Simulation summary

Compound, Space group, Case, Theory, Result, experimental value
CaCdIn6, Fm-3m, "wavelength: 532, thickness: 10", "PBEsol, from the optical spectrum", plasma frequency of the Drude term 7.50 eV, -
LiAs3O4Cl2, P1, -, DD-RSH-CAM with spin-orbit coupling, calculated Eg 4.84 eV, -
ScPd2Si2, No. 139, -, r2SCAN, enthalpy of formation -0.84 eV atom⁻¹, -
BaTeO3, No. 161, -, HSE06, calculated Eg 3.92 eV, "BaTeO3 (P21/m): band gap = 3.7 eV (powder, diffuse reflectance)"
Mg2Pd5Hg2Cd, No. 123, -, "a learned potential, at 300 K with vibrations, on a structure that the potential relaxed and DFT didn't", "finite-temperature volume V at 300 K (MLIP, vibrations included) 16.33 Å³/atom", -
hexagonal FeInO3, -, -, r2SCAN+U, enthalpy of formation -1.81 eV atom⁻¹, -
SnIBr, Imma, -, a fit to the RPA's screening (on r2SCAN's bands), inverse screening length μ 1.07 Å⁻¹, -
Sr2HfZrO6, I4/m, -, G₀W₀@r2SCAN, G0W0-corrected r2SCAN minimum direct band gap 6.17 eV; G₀W₀/r²SCAN gap difference Eg(direct) − Eg(fundamental) 0.08 eV, -
DyCd2In, P4/mmm, -, PBEsol, "mean linear thermal expansion coefficient at 300 K (full QHA, PBEsol) 20.2 ppm/°C; fraction of the positive thermal expansion canceled by negative-Grüneisen modes at 300 K (PBEsol) 0.0 %; mismatch of mean αL(300 K) with 21 × 10⁻⁶ K⁻¹ (DFT-PBEsol) 3.1 ppm/°C", -
CsKSn2O3, No. 8, -, "r2SCAN, of the electrons alone, at long wavelengths", refr. index 2.095; n_max − n_min 0.168, -
Li2LaO2(OH), No. 11, -, r2SCAN, net magnetic moment μ 0.00 μB/atom, -
BiPS4, No. 2, -, "r2SCAN, of the electrons alone", n_max − n_min 0.691; refr. index 2.587, -